DFT results

LDA gives MgZnO2 (P4mm, tetragonal) a calculated band gap of 1.89 eV. In experiments on MgZnO2 (alloy, P63mc), the band gap is 4.5 eV (film).

PBE gives ThCr2Si2-type BaCo2As2 (spins ferromagnetic) a calculated band gap of 0.00 eV. As measured, BaCo2As2 (I4/mmm) has a band gap of 0 eV (metallic, no gap).

HSE06@PBE predicts that BaCaO2 (P4/mmm, tetragonal) has a calculated band gap of 3.85 eV.

GW (G₀W₀@PBE) predicts that ScInAl2N4 (P3m1, trigonal) (-1.5% biaxial strain in the (11-20) plane) has a calculated band gap of 2.68 eV.

HSE06@PBE gives Sn3GeSi2N8 (C2, monoclinic) (+1.6% uniaxial strain along [010]) a calculated band gap of 2.09 eV.

HSE06 gives HgZnSSe (P3m1) a calculated band gap of 0.65 eV.

r2SCAN+SOC gives Al2O3 (aluminum oxide) (R3m, rhombohedral) a calculated band gap of 5.07 eV. Measurements on Al2O3 (phase not stated) find a band gap of 8.8 eV (direct).

HSEsol predicts that ScN (scandium mononitride) (Fm-3m, cubic) (on the lattice of InN) has a calculated band gap of 1.01 eV. Measurements on unstrained ScN (Fm-3m) find a band gap of 0.9 eV.

RPBE predicts that MgZn3S4 (Pm, monoclinic) (+1.2% uniaxial strain along [010]) has a calculated band gap of 2.38 eV. Experimentally, Zn0.75Mg0.25S (alloy, P63mc) has a band gap of 3.95 eV (film, 300 K, optical transmission).

PBE0@PBE gives A-type lanthana (-1% biaxial strain in the (0001) plane) (remark: doubtful: the step to a band edge, which was taken from another method's bands, may not hold here) a calculated band gap of 6.54 eV. In the lab, unstrained La2O3 (P-3m1) shows a band gap of 6.0 eV (indirect, approximate).

PBE0@PBE gives InAl3P2As2 (Pmm2) (+3% biaxial strain in the (010) plane) a calculated band gap of 2.36 eV.

revPBE gives Sr2CoMnO5 (P4/mmm, tetragonal) a calculated band gap of 0.00 eV.

PBEsol gives KCl (potassium chloride) (-1.2% biaxial strain in the (001) plane) a calculated band gap of 5.14 eV. Experimentally, unstrained KCl (Fm-3m) has a band gap of 8.5 eV.

PBEsol gives orthorhombic sodium tantalum oxide (Pnma, orthorhombic) a calculated band gap of 2.65 eV. Measurements on it find a band gap of 4.0 eV (perovskite, approximate).

r²SCAN predicts that MgZn3SeTe3 (P3m1) (at 3 GPa) has a calculated band gap of 1.13 eV.

PBEsol gives BaK2S2 (P-3m1, trigonal) a calculated band gap of 2.69 eV.

PBEsol gives Na6AsPO8 (P23, cubic) a calculated band gap of 3.34 eV.

HSE06@PBE predicts that GeSi7 (P-43m, cubic) (-1.5% biaxial strain in the (001) plane) has a calculated band gap of 0.82 eV.

revPBE predicts that Pb2SnRuO6 (P4/mmm, tetragonal) (at 12 GPa) has a calculated band gap of 0.00 eV.

HSE06@PBE gives NaLi2F3 (P2/m, monoclinic) a calculated band gap of 9.78 eV.

HSE06@PBE predicts that Zr3GeO8 (Pmmm, orthorhombic) (+3% uniaxial strain along [010], other dimensions held) has a calculated band gap of 2.86 eV.

PW91 gives MnFePtNi5 (Immm, orthorhombic) a calculated band gap of 0.00 eV.

r²SCAN gives HfSnO4 (Pmma) (-1.5% biaxial strain in the (100) plane) a calculated band gap of 3.67 eV.

HSE06@PBE predicts that MgSnS2 (P4/nmm, tetragonal) (at 4 GPa) has a calculated band gap of 0.92 eV.

WC gives orthorhombic iron diselenide a calculated band gap of 0.35 eV. As measured, FeSe2 (Pnnm) has a band gap of 0.9 eV.

PBE gives MoO2 (P42nm) (on the lattice of MnO2) a calculated band gap of 0.00 eV.

PBEsol gives TiSiO4 (titanium orthosilicate) (P2, monoclinic) (+1.5% biaxial strain in the (100) plane) a calculated band gap of 3.94 eV.

r²SCAN gives ThCu2H2 (P6/mmm, hexagonal) a calculated band gap of 0.00 eV.

PBE+D3 predicts that willemite-II silicon nitride (I-43d, cubic) has a calculated band gap of 4.08 eV. As measured, Si3N4 (Fd-3m) has a band gap of 4.85 eV (powder, soft X-ray emission and absorption).

HSE06 gives InScO3 (P63/mmc) a calculated band gap of 3.70 eV.

PBE0@PBE gives InGa5N6 (Cm, monoclinic) a calculated band gap of 3.10 eV.

rev-vdW-DF2 gives AlZrGeN (P-6m2, hexagonal) (at 1.5 GPa) a calculated band gap of 0.00 eV.